GeSnC (Imma) was studied in DFT-PBEsol, where its mean atomic volume equals 19.4 Å^3/atom.
the Hf-Co-Ag compound Hf2Co2Ag (No. 127) was studied in DFT (r2SCAN), where its bulk modulus K equals 156 GPa.
Fe2Pt3Co7 (C2/m) was studied in DFT (r2SCAN), where its density of states within about 0.4 eV of the Fermi energy equals 0.715 states/eV per atom, its spin polarization near the Fermi level equals -64.92 %, its Hill-averaged shear modulus G_H equals 72.65 GPa, its aggregate Young's modulus Y (VRH) equals 195.2 GPa, its maximum local spin moment equals 3.192 μB and its polycrystalline Poisson's ratio ν (Hill average) equals 0.344.
Within DFT-PBEsol, Pt10Mn2AsP (No. 139) (ferromagnetic (101) sheets with alternating magnetization) is found to have a density of states within about 0.4 eV of the Fermi energy of 0.591 states/eV per atom, a maximum local spin moment of 3.975 μB and an energy relative to the FM-initialized state of 86.60 meV per Mn atom.
Within hybrid DFT (HSE06), SiO2 (P21/c) (-2.25% biaxial strain in the (100) plane) is found to have a computed minimum direct band gap of 7.441 eV and a hole effective mass m_h* harmonically averaged over directions of 2.464 m_e. In experiments on unstrained SiO2 (P42/mnm), the optical gap is 8.75 eV (single crystal, 290 K, optical absorption threshold).
Within PBEsol+D3(BJ), MgCaSrPAs (No. 36) (+2.4% equibiaxial strain in (100)) is found to have a computed band gap of 1.24 eV.
CoIn6 (P4/mmm) (+1% uniaxial strain along [100]) was studied in DFT-PBEsol, where its mean atomic volume equals 22.7 Å^3/atom.
Within MACE-MPA-0+D3(BJ) (machine-learned potential), IrSbTe (No. 198) (-1% equibiaxial strain in (111)) is found to have a strain energy of 3.633 meV atom⁻¹ and a mean in-plane normal stress in the tension-positive convention of -2.717 GPa.